At the DFT (PBEsol) level, Mg3ZnO4 in Pm-3m (-2% biaxial strain in the (001) plane) shows a polycrystalline shear modulus in the Voigt-Reuss-Hill approximation of 118.2 GPa, a VRH Young's modulus of 291.6 GPa, an E_strained − E_unstrained of 8.538 meV/atom, a mean in-plane stress (negative in compression) of -6.985 GPa and a ν (Hill average) of 0.233.

In the lab, unstrained Be2C (CaF2 type, Fm-3m) shows a Young's modulus of 314.4 GPa. In the lab, unstrained Be2C (Fm-3m) shows a Poisson's ratio of 0.1. At the DFT (PBEsol) level, diberyllium carbide (Be₂C) in Fm3̄m (biaxially strained by -0.8% in the (001) plane) shows a polycrystalline shear modulus in the Voigt-Reuss-Hill approximation of 247.1 GPa, a VRH Young's modulus of 538.5 GPa, an E_strained − E_unstrained of 2.045 meV/atom, a mean in-plane stress (negative in compression) of -4.970 GPa and a ν (Hill average) of 0.090.

Experimentally, Al (Fm-3m) has a shear modulus of 25 GPa (fcc, 298 K), a Young's modulus of 70 GPa (bulk), a Poisson's ratio of 0.34 (bulk), a longitudinal speed of sound of 6350 m/s (ultrasonic), a transverse speed of sound of 3.12 km/s (by resonant ultrasound spectroscopy, on an annealed polycrystal) and a Debye temperature of 398 K (representative value). At the DFT (PBEsol) level, Al in Fm-3m (remark: doubtful) shows a polycrystalline shear modulus in the Voigt-Reuss-Hill approximation of 29.74 GPa, a VRH Young's modulus of 79.54 GPa, a ν (Hill average) of 0.337, a polycrystalline P-wave velocity of 6.627 km/s, a transverse acoustic velocity v_T in polycrystalline form of 3.283 km/s and a Debye characteristic temperature from elastic data of 433.2 K.

At the PET-OMAD-S (machine-learned potential) level, Rb₃TaO₈ in I4̄2m shows a polycrystalline shear modulus in the Voigt-Reuss-Hill approximation of 10.99 GPa, a VRH Young's modulus of 29.66 GPa, an elastic stiffness constant C11 of 62.75 GPa, an elastic stiffness constant C12 of 33.14 GPa, an elastic stiffness constant C13 of 20.33 GPa and an elastic stiffness constant C33 of 37.39 GPa.